Simulation summary

| formula | space group | system | method | remark | result | expt. |
|---|---|---|---|---|---|---|
| Ga3In3As4Sb2 | Cm | - | PET-MAD-S 1.6+D3(BJ) (machine-learned potential) | - | Hill-averaged shear modulus GH 29.59 GPa; Young's modulus E in the Hill approximation 75.49 GPa; Poisson's ratio (Voigt–Reuss–Hill average) 0.276; Vickers hardness predicted by an empirical model 4.468 GPa; longitudinal acoustic velocity (polycrystalline average) 4.132 km/s; transverse wave speed cT in a polycrystalline solid 2.300 km/s | - |
| NiZr3Si4 | Pm | - | GGA-PBE | - | V/N 16.8 Å3/atom | - |
| NbWTiC2 | R3m | - | r2SCAN meta-GGA | - | electronic DOS in a window of about ±0.2 eV centered on the Fermi energy 0.343 states/eV per atom | - |
| GaInO3 II | - | - | GGA-PBEsol | - | Hill-averaged shear modulus GH 76.24 GPa; Young's modulus E in the Hill approximation 201.2 GPa; elastic tensor component C11 278.9 GPa; elastic tensor component C12 152.6 GPa; elastic tensor component C13 133.6 GPa | - |
| SrPbZr2O6 | Pmm2 | -1.6% biaxial strain in the (010) plane | GGA-PBE | - | calculated direct band gap 3.410 eV | - |
| YBr3 (yttrium(III) bromide) | Pm-3m | - | GGA-PBE | - | V/N 43.5 Å3/atom | - |
| MgCo2O4 (magnesium cobaltite) | Fd-3m | initial space group Fd-3m | r2SCAN meta-GGA | - | compression modulus 216 GPa | - |
| GeSnO3 | Pm-3m | keeping the GeTiO3 lattice | GGA-PBEsol | - | mean nearest-neighbor separation 2.080 Å; mean distance between the tin site and the 6 closest atoms 1.921 Å | - |
| wurtzite AlP | P63mc | -1% uniaxial strain along [1-100] | GW (G₀W₀@PBE) | - | calculated direct band gap 3.342 eV | unstrained AlP (F-43m): smallest direct gap 3.6 eV (298 K, at zone centre) |
| Ti2PbBaO6 | Pmm2 | biaxial ε∥ = +1.5%, (001) plane | GGA-PBE | - | orientationally averaged effective hole mass (harmonic average) 0.934 m_e | - |
| RbZn4As3 | P4/mmm | - | TPSS | doubtful: the gap is so narrow that the bands may be crossed or inverted | calculated band gap Eg 0.11 eV | band gap 0.58 eV (polycrystal, Arrhenius fit of intrinsic resistivity above 595 K) |
| Al2Ni6Y3 | Im-3m | - | GGA-PBE | - | net magnetization 0.00 μ_B/atom | - |
| Zr4LiN4Cl4 | R-3m | biaxial ε∥ = +0.75%, (0001) plane | PBE+D3(BJ) | - | V/N 16.7 Å3/atom | - |
| Mn4Hf2Tm2Si7 | I4/mmm | - | GGA-PBE | - | length of lattice vector a 13.26 Å; c lattice constant 5.175 Å | - |
| Cu2NiAg | P4mm | keeping the CoNiCu2 lattice | GGA-PBEsol | - | mean nearest-neighbor separation 2.408 Å; mean distance between the silver site and the 12 closest atoms 2.554 Å | - |
| ordered ZnS0.5Se0.5 | P3m1 | - | GGA-PBE | - | average electron effective mass 0.13 m_e | - |
| V3K2RbO8 | P-3m1 | - | PBE+U | - | V/N 15.8 Å3/atom | - |
| ordered NaBr0.75Cl0.25 | Pm-3m | keeping the Ag4Br3Cl lattice | GGA-PBEsol | without LO-TO splitting | top zone-centre optical mode 216 cm-1 | - |
| WS2 (tungsten disulphide) | P63/mmc | biaxial ε∥ = -3%, (0001) plane | PBE+D3(BJ) | - | energy relative to the unstrained structure 32.07 meV atom⁻¹; half-trace of the in-plane stress tensor (compression negative) -10.22 GPa | - |
| Al2YLaO6 | P4/mmm | at 20 GPa | MACE-MPA-0+D3(BJ) (machine-learned potential) | - | V/N 9.6 Å3/atom | - |
| TiZrHfSiO8 | I-4m2 | biaxial ε∥ = +1%, (110) plane | HSE03 | - | calculated band gap Eg 5.01 eV | - |
| cadmoselite (cadmium(II) selenide) | - | biaxial ε∥ = +1.5%, (0001) plane | HSE06 hybrid DFT | - | calculated band gap Eg 1.58 eV | unstrained CdSe (P63mc): band gap 1.74 eV (300 K) |
| Ni2BaP2O8 | R-3 | (10-10) plane strained biaxially by +1.5%, remaining dimensions unchanged | r2SCAN meta-GGA | - | calculated band gap Eg 3.12 eV | - |
| InBSF4 | F-43m | - | GGA-PBEsol | - | formation energy -1.87 eV per atom | - |